Benchmark for forsterite (Mg2SiO4) (Pnma)

### Lattice thermal conductivity at 300 K
| source | value | notes |
|---|---|---|
| Boltzmann equation in the hybrid HSE06, by the Boltzmann equation in HSE06 | 9.47 W/(m K) | calculated |
| DFT (r2SCAN) | 11 W/(m K) | calculated |
| Boltzmann equation in r2SCAN | 10.86 W/(m K) | calculated |
| Boltzmann equation in r2SCAN+U | 10.9 W/(m K) | calculated |
| Boltzmann equation in r2SCAN+rVV10 | 11.9 W/(m K) | calculated |
| experiment | 3.35 W/(m K) | thermal conductivity, forsterite, 298 K, substrate ceramic |
| experiment | 5.573 W/(m K) | thermal conductivity, forsterite |
| experiment | 3 W/(m K) | thermal conductivity, forsterite, ceramic, 298 K |

### Mean speed of sound
| source | value | notes |
|---|---|---|
| DFT (r2SCAN) | 5.65 km/s | calculated |
| experiment | 5.553 km/s | measured elastic constants |

### Thermal expansion at 300 K
| source | value | notes |
|---|---|---|
| r2SCAN, quasi-harmonic to first order | 9.1 10⁻⁶/K | calculated |
| DFT (r2SCAN) | 9.3 10⁻⁶/K | calculated |
| experiment | 10.6 10⁻⁶/K | forsterite, typical insulator ceramic |
| experiment | 11 10⁻⁶/K | forsterite, 273 to 1698 K |
| experiment | 10 10⁻⁶/K | forsterite, ceramic, 298 to 473 K |

### Highest zone-center phonon (calculated without LO-TO splitting)
| source | value | notes |
|---|---|---|
| r2SCAN+U | 985 cm⁻¹ | calculated |
| DFT (PBEsol) | 964.8 cm⁻¹ | calculated |
| DFT (r2SCAN) | 986 cm⁻¹ | calculated |
| hybrid DFT (HSE06) | 990 cm⁻¹ | calculated |
| r2SCAN0 | 1016 cm⁻¹ | calculated |
| r2SCANh | 998 cm⁻¹ | calculated |
| experiment | 987 cm⁻¹ | single crystal, infrared reflectivity |

### Band gap
| source | value | notes |
|---|---|---|
| TASK, on the r2SCAN structure | 7.42 eV | calculated |
| DD-r2SCANH, on the r2SCAN structure | 8.98 eV | calculated |
| mBJ | 7.19 eV | calculated |
| PBE0 | 7.44 eV | calculated |
| HISS, on the r2SCAN structure | 7.83 eV | calculated |
| G0W0@PBE, on the r2SCAN structure | 8.00 eV | calculated |
| CAM-B3LYP, on the r2SCAN structure | 10.03 eV | calculated |
| PBE+D3 | 4.84 eV | calculated |
| DFT (r2SCAN) | 5.66 eV | calculated |
| RPBE | 4.63 eV | calculated |
| GW (G0W0@r2SCAN) | 8.40 eV | calculated |
| DFT (PBE) | 4.66 eV | calculated |
| MS2 | 5.28 eV | calculated |
| hybrid DFT (HSE06) | 6.70 eV | calculated |
| experiment | 8.8 eV | forsterite, 298 K, approximate value |
| experiment | 8.7 eV | forsterite, 300 K, normal-incidence specular reflectance |

### Longitudinal speed of sound
| source | value | notes |
|---|---|---|
| DFT (r2SCAN) | 8.68 km/s | calculated |
| experiment | 8.57 km/s | forsterite, 298 K, isotropic average from elastic moduli |
| experiment | 8.58 km/s | 300 K, isotropic average, from elastic constants |
| experiment | 8.59 km/s | at room temperature, from the elastic moduli and density |
| experiment | 8.581 km/s | olivine, single crystal, 298 K, Hill average of single-crystal constants, resonance |